DFT results

r2SCAN+U run on V7O13 [No. 1] finished: theoretical minimum direct energy gap = 0.38 eV
DFT-HSE06 run on VCa3N3 [No. 63] finished: theoretical minimum direct energy gap = 1.88 eV
DFT-HSE06 run on V3Mn2O8 [No. 12] finished: theoretical minimum direct energy gap = 2.60 eV, mass per unit volume = 4.56 g/cm3, decomposition energy (negative if stable) = 26 meV/atom
DFT-HSE06 run on TaLi5O5 [No. 12] finished: theoretical minimum direct energy gap = 5.52 eV
DFT-HSE06 run on Ca2CN2I2 [No. 12] finished: theoretical minimum direct energy gap = 4.98 eV
DFT-HSE06 run on As2Cl4 [No. 2] finished: theoretical minimum direct energy gap = 3.57 eV
DFT-HSE06 run on CuNaS2 [No. 14] finished: theoretical minimum direct energy gap = 2.16 eV
DFT-HSE06 run on CuBSeS [No. 9] finished: theoretical minimum direct energy gap = 2.37 eV
DFT-HSE06 run on Ag2CdGeSeS3 [Cm] finished: theoretical minimum direct energy gap = 1.42 eV, mass per unit volume = 4.97 g/cm3, decomposition energy (negative if stable) = 14 meV/atom
DFT-HSE06 run on LiSr2Nb3O10 [I-4m2] finished: theoretical minimum direct energy gap = 3.47 eV, mass per unit volume = 4.82 g/cm3, decomposition energy (negative if stable) = 34 meV/atom
DFT-HSE06 run on CuGa3P2Se2 [P-4m2] finished: theoretical minimum direct energy gap = 1.63 eV
DFT-HSE06 run on CdCa2P2 [No. 36] finished: theoretical minimum direct energy gap = 2.05 eV, theoretical electronic band gap E_g with SOC included = 2.01 eV; vs measured: optical gap 1.98 eV (at an unstated temperature, by optical measurements)
DFT-HSE06 run on SnAg2SeS2 [No. 36] finished: theoretical minimum direct energy gap = 1.04 eV, theoretical electronic band gap E_g with SOC included = 1.03 eV
DFT-HSE06 run on TaWO5 [P-1] finished: theoretical minimum direct energy gap = 1.36 eV
DFT-HSE06 run on Te2O3F2 [No. 2] finished: theoretical minimum direct energy gap = 4.81 eV
DFT-HSE06 run on rock-salt GeSe [Fm-3m] finished: theoretical minimum direct energy gap = 0.15 eV; vs measured: GeSe (Pnma): smallest direct gap 1.15 eV (single crystal, room-temperature absorption)